How well do first-principles methods describe Rb2Hg2PdCl8 (C2/m)?

Volume. Calculations give 28.44 Å³/atom with r2SCAN+SOC, 27.79 Å³/atom with HSEsol, 27.45 Å³/atom with r2SCAN+D3(BJ)-ATM, 31.31 Å³/atom with SevenNet-l3i5 (machine-learned potential), 30.47 Å³/atom with HSE06, 31.63 Å³/atom with PBE, 26.84 Å³/atom with r2SCAN+rVV10, 27.59 Å³/atom with PBEsol, 28.24 Å³/atom with PET-MAD-S 1.6 (machine-learned potential), 28.39 Å³/atom with r2SCAN, 26.83 Å³/atom with WC, 30.61 Å³/atom with mBEEF and 31.58 Å³/atom with PET-OMat-S (machine-learned potential). Experiment gives 27.85 Å³/atom (diffraction).